First-principles data

crystal  symmetry  case  theory  calculated bandgap energy [eV]  measured
orthorhombic CdHgMg2Se4  Pmm2, #25  +4.5% shear strain between [010] and [100]  RPBE  0.92  -
tetragonal CaPbTe2  P4/mmm, #123  -  PBE  1.09  -
2H-aluminium nitride  -  -  HSE06@PBE  5.54  band gap = 6.2 eV (wurtzite, 298 K)
rhombohedral LaZrBr2  R3m, #160  +1% biaxial strain in the (0001) plane, other dimensions held  LDA  0.00  -
tetragonal AlZr2NbO8  I-4, #82  -3% uniaxial strain along [001]  HSE06@PBE  4.84  -
InAlPSb  Pmm2  +2.25% uniaxial strain along [100]  HSE06@PBE  0.99  -
rhombohedral Cd2NF  R-3m, #166  +1.5% uniaxial strain along [0001]  WC  0.00  unstrained Cd2NF (alloy, Fm-3m): optical gap = 2.48 eV (298 K, UV-vis diffuse reflectance)
fluorite magnesium difluoride  Fm-3m, #225  -  HSEsol  8.22  MgF2 (P42/mnm): band gap = 12.0 eV
rhombohedral Cd4SeTe3  R3m, #160  +1% biaxial strain in the (10-10) plane  PBEsol  0.22  -
4H-zinc monosulfide  -  +1.5% biaxial strain in the (0001) plane  PBEsol  2.00  unstrained ZnS (4H, P63mc): band gap = 3.85 eV
6H-carborundum  -  +2.4% biaxial strain in the (11-20) plane  LDA  1.80  unstrained SiC (6H, P63mc): band gap = 3.02 eV
titanium(IV) oxide-II  Pbcn, #60  -0.8% uniaxial strain along [001]  optB88-vdW  2.62  TiO2 (Pbcn): band gap = 3.18 eV (powder, nanostructure, valence-loss EELS and UV-VIS diffuse reflectance)
FeOCl-type zirconium nitride iodide  -  -  GW (G₀W₀@PBE)  2.63  -
MgS2  R-3m  +1.5% shear strain between [0001] and [1-100]  GW (G₀W₀@PBE)  2.41  -
tetragonal lanthanum aluminium oxide (LaAlO3)  I4/mcm, #140  +3% biaxial strain in the (001) plane  PBE0@PBE  6.22  unstrained LaAlO3 (amorphous): band gap = 5.6 eV
tetragonal CsLiAu2Cl6  I-4m2, #119  at 4.5 GPa  PBE  0.00  -